Crystal  Space group  System  Theory  Remark  E_vac − E_CBM [eV]  measured
GaAlO₃  No. 148  (112̄0) surface, 9.9-Å-thick slab  revPBE+D3(BJ)  -  4.73  -
Cd₅S₂Se₂Te  No. 44  (100) surface, 6.4-Å-thick slab  rev-vdW-DF2  -  4.16  -
w-BN  P63mc  (10-10) surface, 8.8 Å film  r2SCAN meta-GGA  -  2.27  BN (cubic, F-43m): electron affinity = -0.3 eV
CaCd₂P₂  No. 164  (112̄0) surface, 6.5-Å-thick slab  DFT (PBE)  -  4.03  -
NaAlAsI  No. 69  (110) surface, 8.8-Å-thick slab  DFT (PBE)  -  3.73  -
SnGeO₄  No. 88  (001) surface, 10.7-Å-thick slab  HSE06@PBE  -  6.15  -
InTe (indium monotelluride)  No. 160  2D form, 3-layer stack  PBE+D3(BJ)  doubtful  4.19  -
LiCuClBr  No. 156  (112̄0) surface, 3.9-Å-thick slab  DFT (PBEsol)  -  2.63  -
ScBiSb₂Te₆  -  Vac_{Te} (q = 0) defect (site 2 of 6) in a sheet, 20 atoms per supercell  DFT (PBE)  doubtful  4.62  -
BiSbSTe₂  No. 160  2D form, number of layers: 1  revPBE+D3  doubtful  5.06  -
γ-gallium(II) selenide  -  2D form, 2-layer stack  HSE06@PBE  -  3.64  GaSe (phase not stated): electron affinity = 3.35 eV
hexagonal lanthana  No. 164  (0001) surface, 12.1-Å-thick slab  DFT (PBE)  -  1.42  La2O3 (P-3m1): electron affinity = 1.9 eV
Ag₅Cl₃Br₂  No. 71  (100) surface, 3.9-Å-thick slab  DFT-LDA  -  4.36  -
Hf₃Se₅Te  -  2D form  r2SCAN meta-GGA  -  4.89  -
InGaPAs  No. 8  (010) surface, 8.3-Å-thick slab  HSE06@PBE  -  3.71  -
WMoSe₄  No. 12  2D form, 2-layer stack  DFT-LDA  -  4.12  -
rock-salt ScN  Fm-3m  (001) surface, 18.0 Å film  HSE06 hybrid DFT  -  3.12  -
Ge₂STe  No. 8  (010) surface, 8.1-Å-thick slab  DFT (PBEsol)  -  3.99  -
chalcopyrite NaPN₂  -  (110) surface, 10.5-Å-thick slab  HSE06+D3(BJ)-ATM  -  1.73  -
Pb₆S₅Se  No. 164  (101̄0) surface, 7.3-Å-thick slab  HSE06 hybrid DFT  -  3.98  -
cotunnite-type zirconium dioxide  No. 62  (001) surface, 6.5-Å-thick slab  DFT (PBEsol)  -  3.14  ZrO2 (phase not stated): electron affinity = 2.5 eV
YScInN₃  No. 107  (110) surface, 7.0-Å-thick slab  DFT (PBEsol)  -  2.89  -
beta-tin(IV) nitride  No. 176  (0001) surface, 3.4-Å-thick slab  PBE+D3(BJ)  -  4.82  -
WS₂ (tungsten disulphide)  -  2D form  HSE06 hybrid DFT  -  3.54  -
rock-salt PbTe  Fm-3m  (001) surface, 9.8 Å film  DFT (PBE)  -  3.74  PbTe (Fm-3m): electron affinity = 4.6 eV (photoemission)
orthorhombic thallium(I) iodide  -  2D form, 3-layer stack  rev-vdW-DF2  -  3.11  TlI (Cmcm): electron affinity = 3 eV (p-type)
alpha-GeSe  Pnma  sheet, 2 layers  rev-vdW-DF2  -  3.72  GeSe (Pnma): electron affinity = 4.27 eV (ionisation energy less the band gap)
ScGaN2  R-3m  (10-10) surface, 4.5 Å film  DFT (PBEsol)  -  3.02  -
InSbSTe2  R3m  sheet, 1 layer  PBE+D3(BJ)  doubtful  5.24  -
rutile GeO2  P42/mnm  (001) surface, 5.8 Å film  DFT (PBEsol)  -  5.61  -
Ga₂AlP₂As  No. 156  (112̄0) surface, 3.9-Å-thick slab  PBE0@PBE  -  3.10  -
SnSi2Ge3  Imm2  (010) surface, 12.1 Å film, hydrogen-capped  AM05  -  3.32  -